Simulation summary

Compound; experimental value; Theory; V/N [Å³ per atom]
CsCl-type PtSc; volume = 17.48 Å³/atom (diffraction); revTPSS; 17.5